According to PBE, La2AgZnSb4 [P-4m2] has a density of states within about 0.2 eV of the Fermi level of 0.210 states/eV per atom. At the HSE06@PBE level, Sn3N4 [I-43d] shows a calculated band gap of 0.62 eV. As measured, Sn3N4 (γ, spinel, Fd-3m) has a band gap of 1.6 eV (direct, approximate). At the r2SCAN level, a sheet of SSe2TeZr2 (in-plane εxx = εyy = +1%) (remark: doubtful: so small a gap may close between the k-points) shows a calculated band gap of 0.05 eV. At the PBEsol level, CoRu [Cmme] shows a magnetic moment of 1.13 μB/atom. According to SevenNet-0 (machine-learned potential), AgCo3Ni4 [P2/m] (remark: without LO-TO splitting) has a highest zone-center phonon of 257 cm-1. At the LDA level, GeSi3 [Pmn21] (remark: doubtful) shows an electron effective mass of 0.26 m_e. At the PBEsol level, CoCu5Sn6 [P-3m1] (+1% uniaxial strain along [1-100]) shows a density of states within about 0.4 eV of the Fermi level of 0.434 states/eV per atom, an energy relative to the unstrained cell of 0.378 meV/atom and a uniaxial stress, positive in tension of 0.729 GPa. At the PBEsol level, InN2Y [C2/m] (+1% axial strain in the [100] direction) shows a longest distance from Y to its first shell of neighbours of 2.453 Å and a mean transverse strain of -0.236 %. At the PBE0@PBE level, CuAu-ordered AlAs2Ga [P-4m2] shows a calculated band gap of 2.19 eV. At the r2SCAN level, NiAs-type ScTe shows a volume of 25.8 Å³/atom. According to PBE, Mo has a volume of 15.9 Å³/atom. In the lab, Mo (Im-3m) shows a volume of 15.58 Å³/atom (diffraction). According to RPBE, Al3InN4 [P3m1] has a hole mass (harmonic mean over directions) of 0.703 m_e. At the PET-MAD-S 1.6 (machine-learned potential) level, SnGeSe2 [R-3m] shows a volume of 24.9 Å³/atom. According to PBE0@PBE, MgO6SiSnZn [R3] (in the unit cell of MgZnGeSiO6) has a calculated band gap of 5.69 eV. According to PBE, H2Mg [Imma] (input structure in space group C2/m) has an energy relative to the rutile structure of 109.8 meV/atom. According to MACE-MPA-0 (machine-learned potential), InGaSb2 [P3m1] (remark: without LO-TO splitting) has a highest zone-center phonon of 196 cm-1. At the MACE-MPA-0 (machine-learned potential) level, BaO6SnTi2 [P4/mmm] (remark: without LO-TO splitting) shows a highest zone-center phonon of 648 cm-1. At the PBEsol+D3 level, BiSbSeTe2 [Imm2] shows a density of states within about 0.2 eV of the Fermi level of 0.648 states/eV per atom. At the r2SCAN level, Fe4CoPt3 [I4/mmm] shows a density of states within about 0.2 eV of the Fermi level of 0.840 states/eV per atom, a spin polarisation near the Fermi level of -64.66 % and a largest spin moment on one atom of 3.168 μB. At the PBEsol level, SeTe4Zn5 [Imm2] (under biaxial strain of +2.25% in the (001) plane, other dimensions fixed) shows an energy relative to the unstrained cell of 8.320 meV/atom and a mean in-plane stress, positive in tension of 2.396 GPa. At the rigid-ion Morse (force field) level, ZrGeO4 [P-4m2] shows a lowest optical phonon at the zone centre (negative if imaginary) of -163.7 cm⁻¹. At the SCAN level, CNNbTi [Cm] shows a density of states within about 0.4 eV of the Fermi level of 0.327 states/eV per atom. According to mBJ, Mg2STe [P3m1] has a calculated band gap of 2.69 eV. According to r2SCAN+rVV10, cerussite (CO3Pb) (-1% isotropic strain within the (001) plane) has an electron effective mass of 0.59 m_e.